Computed values

orthorhombic ZrSnTe10 [#38]
functional: r²SCAN+rVV10
DOS near EF (about ±0.4 eV): 0.355 states/eV per atom

trigonal Ti2PtSe6 [#162]
functional: r²SCAN+rVV10
E_f: -0.97 eV atom⁻¹

NiAs-type aluminum phosphide [#194]
functional: DFT (PBEsol)
atomic volume: 15.9 Å3/atom

RuPtP, thin (110)-oriented layer, t ≈ 8 Å, outermost Pt atoms replaced with Ir
functional: HISS+SOC
calculated energy gap: 0.00 eV

V5CAs3 [P63/mcm], Mo substituting for V (8-fold site), 1 in 20
functional: DFT (PBEsol)
ΔE_sub: 0.94 eV

zircon-type yttrium orthovanadate
functional: DD-r²SCANH
calculated maximum bandgap in the neighbourhood of the Fermi energy: 5.572 eV
calculated electronic gap between occupied and empty levels: 5.572 eV
expt.: optical gap = 4.0 eV (approximate absorption edge)

orthorhombic ZnInNO [#26]
functional: hybrid DFT (HSE06)
calculated maximum bandgap in the neighbourhood of the Fermi energy: 1.102 eV
calculated electronic gap between occupied and empty levels: 1.102 eV

CoPt4Cu5 [P-1]
functional: DFT (r2SCAN)
atomic volume: 13.2 Å3/atom

SrIrSi [P4/nmm], neutral H interstitial, 24-atom cell, from the pure elements
functional: optB88-vdW
defect formation enthalpy ΔHf: -0.79 eV

monoclinic Fe9Ge [#12]
functional: MACE-MPA-0 (machine-learned potential)
E_f: -0.05 eV atom⁻¹

BaHgSnS4 [Ama2], K substituting for Ba, 1 in 4
functional: hybrid DFT (HSE06)
calculated maximum bandgap in the neighbourhood of the Fermi energy: 2.918 eV
expt.: undoped BaHgSnS4 (Ama2): band gap = 2.77 eV (powder)

hexagonal TiNb2N3 [#187]
functional: DFT (r2SCAN)
DOS near EF (about ±0.4 eV): 0.353 states/eV per atom

CsCl-type ScCo, hafnium incorporated on the scandium sublattice (Hf(Sc)), substitution level 1/16
functional: DFT (PBEsol)
remark: doubtful: the moment doesn't fit the electron count, so bands are partly filled on this k-mesh
calculated electronic gap between occupied and empty levels: 0.000 eV

La2MoO6 [I41/acd], Se substituting for O (4-fold site), 1 in 24
functional: r²SCAN+rVV10
ΔE_sub: 5.24 eV

Nb2Se3, tantalum incorporated on the niobium sublattice (Ta(Nb)) (site 1 of 2) in a sheet, substitution level 1/14
functional: hybrid DFT (HSE06)
remark: doubtful: the cells may differ in a second way, such as a distortion that only some of them made, so their differences needn't come from the stated change
workfunction: 5.20 eV

ScPdSn [P-62m]
functional: DFT (PBEsol)
DOS near EF (about ±0.4 eV): 0.423 states/eV per atom

tetragonal Ba2MgGa7 [#115], lanthanum incorporated on the barium sublattice (La(Ba)), x_La = 25%
functional: hybrid DFT (HSE06)
remark: doubtful
DOS near EF (about ±0.4 eV): 0.256 states/eV per atom

cubic ordered V3Te0.5Se0.5 [#200]
functional: AM05
DOS near EF (about ±0.4 eV): 0.626 states/eV per atom
V3Te–V3Se mixing energy (Pm-3n endmembers as reference): 28.41 meV per atom

BaAs2Te2Se6 [P-1]
functional: DFT (PBEsol)
lowest zone-center optical phonon frequency (negative if imaginary): 27.53 cm^-1

AlB3As4 [R3m], Si substituting for As (site 4 of 4), 1 in 16
functional: DFT (r2SCAN)
unit-cell edge length a: 3.492 Å
lattice parameter c: 35.56 Å
mean distance between the dopant and its 3 nearest neighbours: 2.065 Å
per-atom volume change ΔV/V0: -1.179 %

tetragonal Rh8Pd [#139], neutral boron interstitial (B(i)), supercell size: 27 atoms, chemical potential limit: Rh-rich
functional: DFT (r2SCAN)
defect formation enthalpy ΔHf: -0.17 eV

orthorhombic TiNb5Rh4Cu4Al2 [#42]
functional: DFT (r2SCAN)
ρ: 8.536 g/cm^3
⟨dNN⟩: 2.541 Å
unit-cell edge length a: 8.710 Å
b lattice parameter: 8.777 Å
lattice parameter c: 12.54 Å
mean bond length at the Ti site for 4-fold coordination: 2.594 Å

Ba3CaF8 [I4/mmm], neutral Ca-on-Ba antisite (site 2 of 2), 24-atom cell
functional: DFT (r2SCAN)
mean radial shift ⟨Δr⟩ of the defect's first neighbours (negative if inward): -0.167 Å
greatest distance moved by any host atom: 0.195 Å

tetragonal Ir2ZnGa [#123], (110)-oriented surface, 10.6 Å thick layer
functional: HISS
calculated energy gap: 0.00 eV